{"formula": "Zn2Ga3AlO8", "sg": "R-3m", "xc": "PBE0@PBE", "calculated smallest direct gap [eV]": 5.510}
{"formula": "Na2WF4Cl2", "sg": "P4/mmm, tetragonal", "xc": "GGA-PBEsol", "remark": "doubtful: it relaxed to a cell whose proportions differ from the given one's by over 8%", "volume [Å³/atom]": 18.7}
{"formula": "CsCu2I3", "sg": "Cmcm, orthorhombic", "xc": "revTPSS", "mean electron mass [m_e]": 0.27}
{"formula": "L10 CoPt", "xc": "MACE-MPA-0 (machine-learned potential)", "energy relative to the CsCl type structure [meV/atom]": -169.4}
{"formula": "TiMoS3Se", "sg": "P3m1, trigonal", "case": "uniaxial strain ε = -0.5% along [11-20]", "xc": "GFN1-xTB (tight binding)", "remark": "doubtful: it relaxed to a cell whose proportions differ from the given one's by over 8%", "energy relative to the unstrained cell [meV/atom]": 0.130, "uniaxial stress, positive in tension [GPa]": -0.538}
{"formula": "TaTe2 (tantalum(IV) telluride)", "sg": "R-3m, rhombohedral", "case": "uniaxial strain ε = +3% along [11-20]", "xc": "DFT-LDA", "volume [Å³/atom]": 26.1, "observed": "unstrained TaTe2 (C2/m): volume = 26.32 Å³/atom (diffraction)"}
{"formula": "TiSiO4 (titanium orthosilicate)", "sg": "F-43m, cubic", "xc": "PET-MAD-S 1.6 (machine-learned potential)", "volume [Å³/atom]": 20.4}
{"formula": "AgO (silver monoxide)", "sg": "P42/mmc, tetragonal", "case": "(001) in-plane biaxial strain of +0.75%", "xc": "DFT-LDA", "lowest optical phonon at the zone centre (negative if imaginary) [cm⁻¹]": 117.7}
{"formula": "NaTaSO2", "sg": "P4/mmm, tetragonal", "case": "(110) in-plane biaxial strain of +1%", "xc": "DFT-LDA", "remark": "doubtful", "hole mass (harmonic mean over directions) [m_e]": 0.465}
{"formula": "Cs2PtAuO6", "sg": "Fm-3m, cubic", "xc": "TPSS", "density of states within about 0.2 eV of the Fermi level [states/eV per atom]": 1.228}
{"formula": "LiFeP", "sg": "P4/nmm, tetragonal", "case": "uniaxial strain ε = +1.5% along [110]", "xc": "DFT-LDA", "density of states within about 0.2 eV of the Fermi level [states/eV per atom]": 0.503}
{"formula": "NaP", "sg": "P4/mmm", "xc": "PBEsol+SOC", "calculated band gap [eV]": 0.00}
{"formula": "NbMo3Se8", "sg": "Pmm2, orthorhombic", "xc": "r²SCAN", "calculated band gap [eV]": 0.00}
{"formula": "antarcticite (CaH12O6Cl2)", "xc": "HSE", "calculated band gap [eV]": 6.68}
{"formula": "HfVS4", "case": "two-dimensional crystal", "xc": "GGA-PBE", "remark": "doubtful: it includes the strain energy of another functional's geometry", "energy of formation [eV/atom]": -1.13}
{"formula": "Sr2BiNbO6", "sg": "P4/mmm", "xc": "SevenNet-0 (machine-learned potential)", "energy of formation [eV/atom]": -2.27}